{"compound": "cubic magnesium stannide", "method": "PW91+SOC", "density of electronic states g(E) within roughly 0.2 eV on either side of the Fermi level [states/eV per atom]": 0.091}
{"compound": "TlSbO3", "space_group": "R-3", "method": "PBEsol", "Hill-averaged shear modulus G_H [GPa]": 19.85, "VRH-averaged elastic modulus E [GPa]": 49.50, "c11 [GPa]": 139.0, "c12 [GPa]": 62.38, "c13 [GPa]": 11.19}
{"compound": "tetragonal lead dihydride (PbH2)", "space_group": "P4_2/mnm", "method": "PBEsol", "lowest zone-center optical phonon frequency (negative if imaginary) [cm⁻¹]": -447.2}
{"compound": "C15 HfW2", "method": "PET-OMAD-S (machine-learned potential)", "volume [A^3/atom]": 17.9, "experiment": "volume = 18.16 Å³/atom (diffraction)"}